formula & space group & system & theory & remark & result & measured \\
\hline
Sn5GeSe6 & C2/m & - & r2SCAN & - & volume per atom 26 Å³/atom & - \\
rhombohedral In$_{3}$Al$_{4}$P$_{4}$Sb$_{3}$ & R3m & - & LDA & doubtful: it includes the strain energy of another functional's geometry & ΔE$_{f}$ -0.2 eV atom⁻¹ & - \\
CeBiTe & P4/nmm & - & PET-OMat-S (machine-learned potential) & - & elastic stiffness coefficient c$_{44}$ 23.54 GPa; isotropic Poisson ratio (VRH) 0.269; v$_{L}$ (polycrystal) 3.276 km s⁻¹; speed of sound (shear waves, polycrystal) 1.842 km s⁻¹; θ$_{D}$ from elastic constants 192.9 K & - \\
trigonal KInMo$_{2}$O$_{8}$ & P$\bar{3}$m1 & - & r2SCAN & - & ΔE$_{f}$ -2.2 eV atom⁻¹ & - \\
tetragonal ordered MgSn$_{0.5}$Si$_{0.5}$N$_{2}$ & I$\bar{4}$ & -4.5% isotropic strain within the (001) plane & PBEsol & - & volume per atom 12 Å³/atom & - \\
orthorhombic MoNbS$_{4}$ & Amm2 & - & r2SCAN & - & mean density of states in a window of roughly ±0.4 eV centred on E$_{F}$ 0.368 states/eV per atom & - \\
orthorhombic SbAl$_{2}$NAs$_{2}$ & Imm2 & - & HSE06 & doubtful: it includes the strain energy of another functional's geometry & ΔE$_{f}$ -0.1 eV atom⁻¹ & - \\
orthorhombic SrMgSi & Pnma & under uniaxial strain of -1% in the [100] direction & revM11 & doubtful & theoretical band gap 4.2 eV & - \\
trigonal ordered WS$_{0.5}$Se$_{1.5}$ & P3m1 & - & r2SCAN+rVV10 & - & volume per atom 20 Å³/atom & - \\
hP12-WB2 & P63/mmc & - & LDA & - & volume per atom 9 Å³/atom & volume 8.91 Å³/atom (diffraction) \\
LaMoN2 & R-3m & - & PBEsol & - & mean density of states in a window of roughly ±0.2 eV centred on E$_{F}$ 0.505 states/eV per atom; Fermi velocity averaged over the Fermi surface 3.989 10⁵ m/s & - \\
Ti2TaMoCu2 & P4mm & - & RPA@r2SCAN & doubtful: it includes the strain energy of another functional's geometry & ΔE$_{f}$ -0.1 eV atom⁻¹ & - \\
KSbBr4 & C2/m & - & rev-vdW-DF2 & - & ΔE$_{f}$ -1.2 eV atom⁻¹ & - \\
tetragonal Cu$_{3}$AlS$_{4}$ & I$\bar{4}$2m & - & HSE06 & - & theoretical band gap 0.0 eV & - \\
orthorhombic ordered Sn$_{0.5}$Si$_{0.25}$Ge$_{0.25}$O$_{2}$ & Pmma & - & N12 & - & direction-averaged hole mass m$_{h}$ (harmonic mean) 1.564 mₑ & - \\
tetragonal Sc$_{3}$TaCo$_{4}$ & P4/mmm & - & BEEF-vdW & doubtful: it includes the strain energy of another functional's geometry & ΔE$_{f}$ -0.3 eV atom⁻¹ & - \\
tetragonal LiAgAlInS$_{4}$ & I$\bar{4}$ & - & PBEsol & - & lowest zone-centre optic mode frequency (negative when imaginary) 52.29 1/cm; ε$_{∞}$ (isotropic average) 5.696; long-wavelength index of refraction (isotropic average) 2.387 & - \\
orthorhombic Ga$_{2}$Sn$_{4}$BiAs & Aem2 & +1.2% isotropic strain within the (001) plane & PET-OMat-S (machine-learned potential) & - & strain energy 1.520 meV/atom; half-trace of the in-plane stress tensor (compression negative) 0.627 GPa & - \\
In2Al5P6As & R3m & - & PBEsol & - & theoretical minimum direct band gap 1.805 eV & - \\
SiCoGe & Pnma & -1% uniaxial strain along [010] & N12 & - & mean density of states in a window of roughly ±0.4 eV centred on E$_{F}$ 0.561 states/eV per atom; strain energy 0.659 meV/atom; axial stress under uniaxial loading (tensile positive) -1.146 GPa & - \\
triclinic C$_{10}$H$_{12}$Br$_{2}$CuN$_{4}$O$_{2}$ & P$\bar{1}$ & at 1 GPa & r2SCAN+D3(BJ) & - & theoretical band gap 0.9 eV & - \\
tetragonal LiZrCoSi & P4/nmm & - & HSE06 & - & theoretical band gap 0.0 eV & - \\
monoclinic C$_{28}$H$_{20}$N$_{2}$O$_{2}$S$_{2}$ & P2$_{1}$/c & at 2 GPa & r2SCAN+D3(BJ) & - & cell length a 5.333 Å; lattice parameter b 11.03 Å; lattice constant c 16.48 Å; density 1.680 g/cc; average nearest-neighbour interatomic distance 1.171 Å; minimum distance from C to its nearest neighbors 1.076 Å & C28H20N2O2S2 (P21/c): a = 5.572 Å (single crystal, 123 K, single-crystal X-ray diffraction, on the paper's own axes) \\
triclinic C$_{48}$H$_{20}$Cl$_{4}$ & P$\bar{1}$ & at 2 GPa & LDA & - & theoretical minimum direct band gap 1.994 eV & - \\
rhombohedral Li$_{2}$TeI$_{6}$ & R$\bar{3}$ & - & optB88-vdW & - & electron effective mass m* 1.06 mₑ & - \\
W3MoO12 & I4mm & +2% biaxial strain in the (110) plane & GW (G0W0 from r2SCAN) & - & theoretical band gap 1.1 eV & - \\
triclinic C$_{4}$H$_{20}$Cl$_{6}$Ir$_{2}$O$_{6}$ & P$\bar{1}$ & +1.6% (001) biaxial strain, out-of-plane dimension fixed & r2SCANh & - & theoretical minimum direct band gap 3.433 eV & - \\
orthorhombic MgRhCuZn & Pmmm & - & AM05 & doubtful: it includes the strain energy of another functional's geometry & ΔE$_{f}$ -0.3 eV atom⁻¹ & - \\
monoclinic TaMo$_{2}$O$_{8}$ & C2/m & - & PBEsol & - & mean density of states in a window of roughly ±0.4 eV centred on E$_{F}$ 0.236 states/eV per atom & - \\
trigonal NiCuAl$_{4}$ & P3m1 & - & HSE06 & - & theoretical band gap 0.0 eV & - \\
monoclinic C$_{22}$H$_{18}$N$_{4}$O$_{6}$S$_{2}$ & P2$_{1}$/c & under uniaxial strain of +0.5% in the [100] direction & r2SCAN+D3(BJ) & - & direction-averaged hole mass m$_{h}$ (harmonic mean) 4.316 mₑ; strain energy 0.003 meV/atom; axial stress under uniaxial loading (tensile positive) 0.146 GPa & - \\
Pb4S3Te & C2/c & - & PBEsol & doubtful & direction-averaged hole mass m$_{h}$ (harmonic mean) 0.112 mₑ & - \\